Calculated properties

| Crystal | Symmetry | Case | measured | Theory | Remark | ΔE_f [eV per atom] |
|---|---|---|---|---|---|---|
| trigonal HfZrNi2Au2Al2 | #156 | m/n superlattice, m = 1, n = 1 | - | r²SCAN-L | doubtful: it includes the strain energy of another functional's geometry | -0.56 |
| 2H-AgAlO2 | - | - | - | PBEsol | - | -2.02 |
| orthorhombic La4GeSi3 | #25 | - | - | SCAN+rVV10 | doubtful: it includes the strain energy of another functional's geometry | -0.82 |
| orthorhombic CoNiFe2 | #44 | - | - | LDA | doubtful: it includes the strain energy of another functional's geometry | 0.06 |
| AgAuAl2S4 | P3m1 | 3 + 3 superlattice | - | r2SCAN | - | -0.78 |
| orthorhombic Y4AlGaSn4 | #47 | m/n superlattice, m = 1, n = 1 | - | PET-OMat-S (machine-learned potential) | - | -0.58 |
| trigonal Na2Cu2BrClI2 | #156 | m/n superlattice, m = 1, n = 1 | - | r2SCAN | - | -1.06 |
| Heusler MnCo2Si | Fm-3m | - | formation enthalpy = -169.6 kJ/mol (powder, 298 K, high-temperature direct synthesis calorimetry) | HSE06 | doubtful: it includes the strain energy of another functional's geometry | -0.41 |